Ca2BiO2(AsO4) (Cmc21): theory against experiment

Volume
- calculated, r2SCAN0: 14.54 Å³/atom
- calculated, r2SCAN: 14.69 Å³/atom
- calculated, HSE06: 14.9 Å³/atom
- calculated, PBEsol: 14.55 Å³/atom
- calculated, r2SCANh: 14.63 Å³/atom
- calculated, PBE: 15.27 Å³/atom
- calculated, MACE-MPA-0+D3(BJ) (machine-learned potential): 14.76 Å³/atom
- calculated, r2SCAN+rVV10: 14.43 Å³/atom
- calculated, OFR2: 14.49 Å³/atom
- expt.: 14.75 Å³/atom (diffraction)